First-principles data

GeS4Se2Sn3Te2 (space group Cm, #8) by rev-vdW-DF2 -> calculated E_g 0.00 eV
chalcopyrite AGS by HSE06@PBE -> calculated E_g 2.21 eV; vs measured: band gap = 2.73 eV (direct)
Bi4SSe4Te (space group Cm, #8) by r²SCANh -> calculated E_g 1.00 eV
Y2OsNiGe4 (space group Pm) by vdW-DF-cx -> calculated E_g 0.00 eV
brookite titania(010) surface, 13.8 Å film by SCAN -> calculated E_g 2.72 eV; vs measured: bulk TiO2 (brookite, Pbca): band gap = 3.2 eV (approximate)
AgBi3Br2O4(110) surface (space group Amm2, #38), 3.9 Å film by DFT-HSE06 -> calculated E_g 3.36 eV
HgPoSe2 (space group C2/m, #12), atomically thin sheet, 2 layers by HSE06+D3 -> calculated E_g 1.29 eV
sodium aurate(100) surface (space group Cmcm, #63), 7.2 Å film by DFT-HSE06 -> calculated E_g 2.63 eV
InGa4Bi (space group P6/mmm), (11-20) surface, 11.8 Å film by DFT-HSE06 -> calculated E_g 0.00 eV
Heusler Ru2SiTi(110) surface, 10.5 Å film by HISS -> calculated E_g 0.00 eV; vs measured: bulk Ru2SiTi (Fm-3m): band gap = 0.24 eV (polycrystal)
F5GaSr (space group C2/c, #15) by DFT-r2SCAN -> calculated E_g 6.78 eV
Hf2Au8Zn (space group Immm), (001) surface, 12.7 Å film by N12 -> calculated E_g 0.00 eV
Cu2IrNi5 (space group Immm, #71) by DFT (LDA) -> calculated E_g 0.00 eV
RhRuTiZn, (110) slab, about 9 Å thick by DFT-HSE06 -> calculated E_g 0.00 eV
Fe2LaNP(100) surface (space group Cmcm, #63), 5.6 Å film by SOGGA -> calculated E_g 0.00 eV
La6PSb5 (space group C2/m) by HSEsol -> calculated E_g 0.00 eV
Al4CuNbRu4 (space group Amm2, #38) by BEEF-vdW -> calculated E_g 0.00 eV
chromium diarsenide(010) surface (space group Cmc2_1, #36), 5.7 Å film by r²SCAN+SOC -> calculated E_g 0.00 eV
MoNb2(001) surface (space group I4/mmm, #139), 14.6 Å film by DFT-HSE06 -> calculated E_g 0.00 eV
CuZn8 (space group I4/mmm, #139) by HSE12s -> calculated E_g 0.00 eV
3R-AgO2Sc by DFT-HSE06 -> calculated E_g 3.54 eV; vs measured: optical gap = 3.8 eV (powder, diffuse reflectance)
CdIn4P4Se(11-20) surface (space group R3m, #160), 8.4 Å film by DFT-HSE06 -> calculated E_g 1.92 eV
Ga5Mn2, (100) slab, about 9 Å thick by DFT-HSE06 -> calculated E_g 0.00 eV
Ta2CrS6 (space group C2/m), sheet, 2 layers by HSEsol -> calculated E_g 0.00 eV
CaBi2O6 (space group P-31m) by GW (G0W0@r²SCAN) -> calculated E_g 2.96 eV
As3PRh4Ti4 (space group P-43m, #215) by DD-RSH-CAM -> calculated E_g 1.56 eV
HfPd2Zr (space group Cmmm, #65) by DFT-HSE06 -> calculated E_g 0.00 eV
Bi2Li3Sm(10-10) surface (space group P-3m1, #164), 8.1 Å film by PBEsol+SOC -> calculated E_g 0.00 eV
CdSe (space group P42/mnm), (100) surface, 11.1 Å film by HISS -> calculated E_g 2.41 eV; vs measured: bulk CdSe (hexagonal (α)): band gap = 1.7 eV (direct)
Ga2HfY2(100) surface (space group P4/mbm, #127), 14.5 Å film by r²SCAN+SOC -> calculated E_g 0.00 eV
Cd6SSe5 (space group Cmmm, #65) by MS0 -> calculated E_g 0.00 eV
Ag7Al(100) surface (space group I4/mmm, #139), 8.1 Å film by HSEsol -> calculated E_g 0.00 eV